Calculated properties

Calculations on KBa2Cd2Pb4 (Cmcm) (no spin) with r2SCAN yield a density of 6.76 g cm⁻³, a cohesion energy of 2.47 eV atom⁻¹ and an electronic density of states at the Fermi level N(E<sub>F</sub>) of 0.43 per eV per atom. Calculations on rhombohedral Ni<sub>2</sub>La<sub>9</sub>Sb<sub>3</sub>As<sub>6</sub> (R-3m) (NM calculation) with r2SCAN yield an E<sub>form</sub> of -1.54 eV atom⁻¹. With HSE06, we obtain for orthorhombic NaLa(CO₃)₂ (#26) an E<sub>form</sub> of -2.24 eV atom⁻¹. Calculations on rhombohedral Rh<sub>5</sub>Ca<sub>2</sub>SiB (R-3m) with the learned potential PET-MAD, at its own relaxed structure and not DFT's yield a volume after relaxation with a machine learning potential of 15.82 Å3/atom, a formation energy ΔE<sub>f</sub> with structures relaxed and evaluated by a machine-learned interatomic potential of -0.639 eV atom⁻¹ and a MLIP energy above competing phases (MLIP-relaxed structures) of 78 meV per atom. Calculations on tetragonal silicon tetrafluoride (P4<sub>2</sub>/nmc) with r²SCAN+rVV10 yield a density of 2.63 g cm⁻³ and a cohesion energy of 5.07 eV atom⁻¹. When SiF4 (phase not stated) is measured, the density is 2.133 g/cm³ (90 K). With r2SCAN, we obtain for cubic nickel(II) oxide a V/N of 9.0 Å3/atom. Experiment gives NiO (Fm-3m) a volume of 9.08 Å³/atom (diffraction). Calculations on rhombohedral PdLiCl<sub>3</sub> (R3c) with r²SCAN+rVV10 yield a density of 3.74 g cm⁻³, an E<sub>compound</sub> − E<sub>competing</sub> phases of 47 meV per atom and a cohesion energy of 3.23 eV atom⁻¹. With r2SCAN, we obtain for tetragonal YTe<sub>2</sub> (P4/nmm) a V/N of 29.4 Å3/atom. Calculations on orthorhombic ZnNa<sub>2</sub>Ge (Cmcm) with r2SCAN yield a V/N of 22.9 Å3/atom. When it is measured, the volume is 23.45 Å³/atom (167 K, diffraction). Calculations on Nd(OH)3·H2O (Pnma) with PBEsol yield a V/N of 9.0 Å3/atom. With r2SCAN, we obtain for tetragonal calcium nitride fluoride (I4<sub>1</sub>/amd) a density of 3.07 g cm⁻³, an E<sub>compound</sub> − E<sub>competing</sub> phases of -71 meV per atom and a cohesion energy of 4.72 eV atom⁻¹. With PBE, we obtain for B1 lutetium monosulfide a V/N of 19.5 Å3/atom. In experiments on LuS (Fm-3m), the volume is 18.82 Å³/atom (diffraction). Calculations on hexagonal Mo<sub>3</sub>Si<sub>4</sub>O<sub>8</sub>S<sub>6</sub> (P-62m) with r²SCAN+rVV10 yield a K<sub>0</sub> of 65 GPa. With r²SCAN+rVV10, we obtain for Ni3TaSe4 (P-43m) an E<sub>form</sub> of -0.47 eV atom⁻¹. Calculations on Co2Rh4GaGe (R-3m) with r2SCAN yield a total magnetic moment per atom of 0.65 μB per atom. With r2SCAN, we obtain for monoclinic cesium triborate (Cc) a max. thickness-shear k² of 11.0 %, a maximum e<sub>31</sub>,f of 0.40 C m⁻² and a maximum energy harvesting figure of merit e<sub>31</sub>,f²/ε of 2.5 GPa. With PBE, we obtain for orthorhombic divanadium phosphide (Pnma) an E<sub>form</sub> of -0.81 eV atom⁻¹. With r2SCAN, we obtain for orthorhombic In<sub>4</sub>IrSr (Pmma) a V/N of 24.2 Å3/atom. With r²SCAN+U, we obtain for monoclinic Fe<sub>3</sub>ZnO<sub>4</sub> (C2/c) a density of 6.07 g cm⁻³ and an E<sub>compound</sub> − E<sub>competing</sub> phases of 42 meV per atom. With HSE06, we obtain for tetragonal NbScSr<sub>2</sub>O<sub>6</sub> (I4/m) a theoretical direct band gap of 4.58 eV. With r²SCAN+rVV10, we obtain for monoclinic Co<sub>2</sub>C<sub>3</sub>N<sub>6</sub> (C2/m) a theoretical energy band gap of 0.49 eV. With r2SCAN, we obtain for monoclinic AlCs<sub>3</sub>O<sub>3</sub> (C2/m) a V/N of 22.8 Å3/atom. With r²SCAN+rVV10, we obtain for orthorhombic ordered PbBr<sub>0.5</sub>Cl<sub>1.5</sub> (Pmc2<sub>1</sub>) an E<sub>form</sub> of -1.33 eV atom⁻¹. Calculations on hexagonal AuBiTe<sub>2</sub> (P6<sub>3</sub>/mmc) with r²SCAN+rVV10 yield a V/N of 38.3 Å3/atom.